r²SCAN gives ε-Bi2O3 (space group Pccn) a volume of 18.2 Å³/atom. Experimentally, it has a volume of 17.62 Å³/atom (293 K, diffraction). r²SCAN gives LiCuGa2S4 (space group I-42m) a volume of 19.0 Å³/atom. r²SCAN predicts that Hf3GaC2 (space group P-3m1) has a volume of 14.9 Å³/atom. r2SCAN+rVV10 gives rhombohedral BiAlO3 (space group R3c) a volume of 11.0 Å³/atom.